Simulation summary

We ran DFT (r2SCAN) on hexagonal Ta2V2AuC3 [P63/mmc] and found that its volume per atom is 11.9 Å3/atom. We ran r2SCAN+rVV10 on monoclinic Li3Y2PuTe6 [C2/m] and found that its volume per atom is 28.8 Å3/atom. When monoclinic La3SnTe2 [C2/c] is calculated with r2SCAN+rVV10, the volume per atom is 34.5 Å3/atom. When trigonal Rb3TlCr2Br9 [P-3m1] is calculated with r2SCAN+U+rVV10, the volume per atom is 32.9 Å3/atom. We ran r2SCAN+U on rhombohedral Ac2NbVO6 [R-3] and found that its volume per atom is 13.5 Å3/atom. We ran DFT (r2SCAN) on orthorhombic YGeSbO5 [Pbca] and found that its volume per atom is 13.8 Å3/atom. When PbPtTiO6 [P-31c] is calculated with DFT (r2SCAN), the volume per atom is 11.8 Å3/atom. When tetragonal Pt4GaSn [P4/mmm] is calculated with DFT (r2SCAN), the volume per atom is 17.9 Å3/atom. We ran DFT (r2SCAN) on LaZn11Al [C2/m] and found that its volume per atom is 15.9 Å3/atom. When monoclinic C5H5N5 [P21/c] is calculated with r2SCAN+rVV10, the volume per atom is 9.3 Å3/atom. Experimentally, C5H5N5 (P21/c) has a volume of 10.32 Å³/atom (153 K, diffraction). We ran r2SCAN+rVV10 on tetragonal SnBi [I-4m2] and found that its volume per atom is 30.4 Å3/atom. We ran DFT (r2SCAN) on Ba2PaZrO6 [P4/mmm] and found that its volume per atom is 16.5 Å3/atom. When tetragonal Zr3Zn4 [I4/mmm] is calculated with DFT (r2SCAN), the volume per atom is 17.8 Å3/atom. We ran r2SCAN+rVV10 on triclinic C12H16O3 [P-1] and found that its volume per atom is 8.4 Å3/atom. We ran DFT (r2SCAN) on orthorhombic TbYbS3 [Cmcm] and found that its volume per atom is 22.4 Å3/atom. When rhombohedral Y2Ru3Pt [R-3m] is calculated with DFT (r2SCAN), the volume per atom is 17.9 Å3/atom.